Computed values

Ba1 Bi1 Li1 (P-6m2, hexagonal) by MS2 → mh* (harmonic average over directions) 0.114 m_e
As1 B3 P2 (I-4m2, tetragonal), uniaxial strain ε = +0.5% along [100] by GFN1-xTB (tight binding) → mh* (harmonic average over directions) 0.222 m_e, strain energy per atom 0.312 meV/atom, σ (uniaxial, tension positive) 1.603 GPa
H2SeO3 (P1) by PBEsol+D3(BJ) → mh* (harmonic average over directions) 3.008 m_e
C2 In1 V1 (P6₃mc, hexagonal) by PBEsol → mh* (harmonic average over directions) 0.491 m_e
Cd1 Mg1 O4 Zn2 (Pm, monoclinic) by r2SCAN+D3(BJ) → mh* (harmonic average over directions) 0.724 m_e
Ca2PI (R-3m), +2.4% uniaxial strain along [11-20], other dimensions held by GLLB-SC → mh* (harmonic average over directions) 0.851 m_e
Ge1 Hf2 N8 Si2 Zr1 (C2, monoclinic), +2% strain along the [010] axis, no transverse cell relaxation by vdW-DF-cx (remark: doubtful) → mh* (harmonic average over directions) 1.416 m_e
antifluorite K2O (Fm-3m) by PBE (remark: doubtful) → mh* (harmonic average over directions) 4.298 m_e
As4 Ga5 P1 (R3m, rhombohedral), (0001) plane strained biaxially by +1.5% by PBEsol → mh* (harmonic average over directions) 0.091 m_e, strain energy per atom 4.814 meV/atom, average in-plane normal stress (+ tensile, − compressive) 2.369 GPa
GaAl2N3 (P3m1), -3% biaxial strain in the (0001) plane, other dimensions held by LDA → mh* (harmonic average over directions) 0.694 m_e
Ga1 O4 V1 (Cmmm, orthorhombic), external pressure of 10 GPa by PBEsol → mh* (harmonic average over directions) 1.656 m_e
cubic CsPbBr₃ (Pm-3m, cubic), sheared by +1.5% between the [001] and [110] axes by PBE+SOC → mh* (harmonic average over directions) 0.118 m_e, strain energy per atom 0.125 meV/atom, τ_shear 0.061 GPa [experiment: unstrained CsPbBr3 (Pnma): hole mass = 0.26 m_e (angle-resolved photoelectron spectroscopy)]
Ir2 Mg1 O4 (Fd-3m, cubic), (001) plane strained biaxially by +3% by PBEsol (remark: doubtful) → mh* (harmonic average over directions) 3.590 m_e
C2 Ca1 K2 O6 (R-3m, rhombohedral), (0001) plane strained biaxially by -3% by PBE+D4 → mh* (harmonic average over directions) 2.083 m_e
TaSbO5 (Cmmm) by r2SCAN (remark: doubtful) → mh* (harmonic average over directions) 1.397 m_e
Al1 Ga6 In1 P8 (Pm, monoclinic), uniaxial strain ε = -0.8% along [010] by PBE+D3(BJ) → mh* (harmonic average over directions) 0.222 m_e
Ba2 O6 Ti1 Zr1 (P4/mmm, tetragonal) by r2SCAN (remark: doubtful) → mh* (harmonic average over directions) 1.347 m_e
Al4Te2SeS (P3m1) by r2SCAN+D3(BJ)-ATM+SOC → mh* (harmonic average over directions) 0.314 m_e
Ge1 O4 Si1 (Cmmm, orthorhombic), external pressure of 3 GPa by PBE → mh* (harmonic average over directions) 1.269 m_e
S1 Se3 Sn2, free-standing 2D crystal by PW91 → mh* (harmonic average over directions) 0.381 m_e
Ge1 Hf1 Si1 Te8 Zr1, free-standing 2D crystal, uniaxial ε = +1% along the shortest lattice translation by PBE → mh* (harmonic average over directions) 0.214 m_e, strain energy per atom 0.731 meV/atom, σ2D (uniaxial, tensile positive) 0.633 N/m
Al3 B1 N6 Y2 (Cm, monoclinic) by LDA → mh* (harmonic average over directions) 1.087 m_e
Al1 Cu4 In3 O8 (P2/m, monoclinic), external pressure of 4 GPa by WC (remark: doubtful) → mh* (harmonic average over directions) 1.411 m_e
Al3 In1 O6 (Cm, monoclinic) by PBEsol → mh* (harmonic average over directions) 5.491 m_e